Pd3Ni3Ag2Sn4 (space group P2/m), neutral Pd vacancy (11-fold site), 24-atom cell by HSE06 => DOS near EF (about ±0.4 eV) 0.267 states/eV per atom
Ru4Ca2Ba6O17Cl (space group C2/m, No. 12) by r2SCAN => DOS near EF (about ±0.4 eV) 0.585 states/eV per atom
CdI2 (space group P-3m1, No. 164), two-dimensional (2D) nanosheet, N = 3 layers by r²SCAN+D3(BJ) => electron affinity χ 3.85 eV
TaCoCuAl (space group F-43m) by HSE06 => computed Eg 0.44 eV
CoMoP2 (space group P63/mmc), neutral Co vacancy, 32-atom cell, from the pure elements by r2SCAN => defect formation enthalpy ΔHf 0.95 eV
Al2SrAs2 (space group R-3m, No. 166), Ge replacing Al (GeAl), on 1 of 14 sublattice sites by r²SCAN+D3(BJ) => computed electronic gap between occupied and empty levels 0.017 eV
CrB-type YSi (001), 5.7 Å thick film by r²SCAN+D3(BJ)-ATM => E_vac − EF 3.10 eV
fcc Zr (110), 7.9 Å thick film by HISS => E_vac − EF 3.14 eV [experimental value: Zr (phase not stated): work function 4.12 eV (Richardson value, thermionic emission)]
V2Ta3C5 (100) (space group C2/m, No. 12), 13.3 Å thick film by r²SCAN+SOC => E_vac − EF 4.26 eV
Y3La2 (0001) (space group R-3m, No. 166), 14.5 Å thick film by r²SCAN+SOC => specific surface energy 1.06 J/m2
MnNaCs2H6 (11-20) (space group P-3m1, No. 164), 12.4 Å thick film by optB86b-vdW => E_vac − EF 2.06 eV
HfSiO4 (space group I41/amd, No. 141), Na replacing Hf (NaHf), 25% Na doping by LDA => total magnetization of the cell 2.986 Bohr magnetons, highest spin magnetic moment among all atomic sites 0.303 Bohr magnetons
AlGa6InN8 (space group P3m1, No. 156), neutral N vacancy defect (VN) (site 7 of 8), 48-atom host supercell by HSE06 (remark: doubtful: the k-mesh, or the interpolation on it, may be too coarse) => total magnetization of the cell 0.500 Bohr magnetons, highest spin magnetic moment among all atomic sites 0.062 Bohr magnetons
AgNCO (space group P21/m, No. 11), Se replacing C (SeC), on 1 of 8 sublattice sites by LDA => computed largest spacing between adjacent energy levels near the Fermi level 1.674 eV, computed electronic gap between occupied and empty levels 1.162 eV
Cs2CdGeTe4 (space group I-42m), (100) surface, 9.0 Å film by PBEsol => electron affinity χ 3.90 eV
rutile MoO2 (101) (space group P42/mnm, No. 136), 7.8 Å thick film by r2SCAN (remark: doubtful: differences from other cells or methods may come from unequal k-meshes, smearings or other settings) => highest spin magnetic moment among all atomic sites 0.891 Bohr magnetons
AuNaI4O12 (space group P1, No. 1), W replacing I (WI) (site 2 of 4), on 1 of 8 sublattice sites by HSE06 => computed largest spacing between adjacent energy levels near the Fermi level 1.856 eV, computed electronic gap between occupied and empty levels 1.856 eV, total magnetization of the cell 1 Bohr magnetons, highest spin magnetic moment among all atomic sites 0.550 Bohr magnetons [experimental value: undoped AuNaI4O12 (P1): band gap 2.6 eV]
MoNi5 (space group F-43m), Fe substituting for Mo, 1 in 4 by PBEsol => unit-cell edge length a 6.448 angstrom, ⟨dNN⟩ (dopant site, 16-fold coordination) 2.714 angstrom, per-atom volume change ΔV/V0 -0.249 %
RhTi2C (11-20) (space group R-3m, No. 166), 7.4 Å thick film by HSE12 => E_vac − EF 3.21 eV
Al4Pt3IrSr2 (space group P-4m2, No. 115), neutral Pt vacancy defect (VPt) (4-fold site), 30-atom host supercell by HSE06 => DOS near EF (about ±0.4 eV) 0.369 states/eV per atom
Cd3MgSeTe3 (space group Amm2, No. 38), S replacing Se (SSe), on 1 of 4 sublattice sites by HSE12 => computed largest spacing between adjacent energy levels near the Fermi level 1.919 eV, computed electronic gap between occupied and empty levels 1.919 eV
AlLuHF5 (space group I4mm, No. 107) by PBEsol (remark: doubtful: the cell and its end members may not have kept one structure) => E_mix (ref. LuAlF6 and LuAlH6, both Fm-3m) 0.217 meV atom⁻¹
CoMn3 (space group P4/mmm, No. 123) by PBEsol (remark: doubtful) => unit-cell edge length a 2.788 angstrom, cell length c 5.668 angstrom, mass density 8.435 g/cm^3, nearest-neighbor distance averaged over all atoms 2.427 angstrom, shortest interatomic contact 2.426 angstrom
wurtzite CdO (space group P63mc), (11-20) surface, 5.4 Å film by PBEsol => ionization potential (IP) 5.85 eV